Ba3P3O10Cl (Pca21): calculated and measured properties

### Volume
| source | value | notes |
|---|---|---|
| DFT (PBE) | 17.32 Å³/atom | calculated |
| optB86b-vdW | 16.52 Å³/atom | calculated |
| DFT-LDA | 15.65 Å³/atom | calculated |
| DFT (PBEsol) | 16.4 Å³/atom | calculated |
| LAK | 16.88 Å³/atom | calculated |
| r2SCAN meta-GGA | 16.71 Å³/atom | calculated |
| PBE0 | 16.88 Å³/atom | calculated |
| HSE06 hybrid DFT | 16.9 Å³/atom | calculated |
| rev-vdW-DF2 | 16.6 Å³/atom | calculated |
| vdW-DF2 | 17.73 Å³/atom | calculated |
| AM05 | 16.79 Å³/atom | calculated |
| MS2 | 16.67 Å³/atom | calculated |
| revTPSS | 16.83 Å³/atom | calculated |
| B3LYP | 17.48 Å³/atom | calculated |
| expt. | 16.64 Å³/atom | 293 K, diffraction |